{"formula": "Be12V", "sg": "I4/mmm", "xc": "DFT (PBEsol)", "DOS near EF (about ±0.4 eV) [states/eV per atom]": 0.233, "spin polarization near the Fermi level [%]": -0.22, "max. atomic spin moment ms [μB]": 0.311}
{"formula": "LaPd4Zn intermetallic", "sg": "P-6m2", "xc": "GAM", "ΔEf [eV per atom]": -0.51}
{"formula": "TlBa2O3F", "sg": "P4/nmm", "xc": "DFT (r2SCAN)", "directional harmonic mean hole mass ⟨1/mh*⟩⁻¹ [m0]": 0.779}
{"formula": "NiPt intermetallic", "sg": "Pmma", "xc": "MS1", "magnetization M [μB per atom]": 0.70, "measured": "NiPt (disordered, Fm-3m): saturation moment per atom 0.25 μB (disordered, vibrating sample magnetometer)"}
{"formula": "C10H16N4O4", "sg": "P21/c", "xc": "r²SCAN+D3(BJ)", "theoretical smallest direct gap [eV]": 3.493}
{"formula": "ordered ZnGeP0.5As1.5", "sg": "P1", "case": "-1% uniaxial strain along [100]", "xc": "CHGNet 0.3.0 (machine-learned potential)", "strain energy [meV atom⁻¹]": 0.195, "longitudinal stress in uniaxial tension (+) or compression (−) [GPa]": -0.283}
{"formula": "lead tin sulfide (Pb4SnS5)", "sg": "R-3m", "case": "+4.5% shear strain between [11-20] and [1-100]", "xc": "GW (G0W0@r²SCAN)", "remark": "doubtful: the gap is so narrow that the bands may be crossed or inverted", "theoretical energy gap [eV]": 0.14, "measured": "unstrained Pb0.8Sn0.2S (alloy, Pnma): band gap 1.22 eV (295 K, diffuse reflectance)"}
{"formula": "BaCaBiBr", "sg": "R-3m", "xc": "LAK", "directional harmonic mean hole mass ⟨1/mh*⟩⁻¹ [m0]": 1.498}